Computed values

## FeZr3 [Pnma, no. 62]
DFT-PBEsol results
bulk modulus: 112 GPa

## L11 PtAg [R-3m]
DFT-PBEsol results
bulk modulus: 200 GPa

## LiO8Pa3 [I4/mmm, no. 139]
DFT-r2SCAN results
bulk modulus: 191 GPa

## ordered W0.5Mo0.5C [P-6m2, no. 187]
DFT-r2SCAN results
bulk modulus: 384 GPa
measured: W0.5Mo0.5C (alloy, P-6m2): bulk modulus 399.9 GPa (in situ high-pressure XRD)